## gallium monophosphide
LDA results
G$_{VRH}$: 56.39 GPa
VRH-averaged elastic modulus E: 139.9 GPa
C$_{11}$: 142.9 GPa
C$_{12}$: 63.43 GPa
C$_{44}$: 71.31 GPa
isotropic Poisson ratio (VRH): 0.241
experiment: shear modulus 55.3 GPa (isotropic average of measured elastic constants), Young's modulus 140 GPa, C11 141.2 GPa (zincblende, single crystal, 300 K, n-type, 1-8e16 cm-3), C12 62.03 GPa, C44 70.33 GPa (single crystal, 300 K), Poisson's ratio 0.305 (298 K)